HSE predicts that ordered Ba1.875Sr0.125BiAlO6 (#160) has a calculated band gap of 1.44 eV. HSE predicts that Pt2Ga2O7 (C2/m) has a calculated band gap of 3.45 eV. HSE gives Be2Mn2Al3Rh5Se16 (#3) a calculated band gap of 1.34 eV. In experiments on YbTe (Fm-3m), the band gap is 1.75 eV (upper end of a quoted experimental range). HSE gives rock-salt YbTe a calculated band gap of 0.95 eV. HSE gives RbTlAl2O4 (#61) a calculated band gap of 3.90 eV. HSE gives ReNBr2 (#44) a calculated band gap of 1.89 eV. HSE gives PdBr2 (#58) a calculated band gap of 2.03 eV. r2SCAN+D4 gives Hg7Ge5F18 (#150) a calculated band gap of 0.25 eV.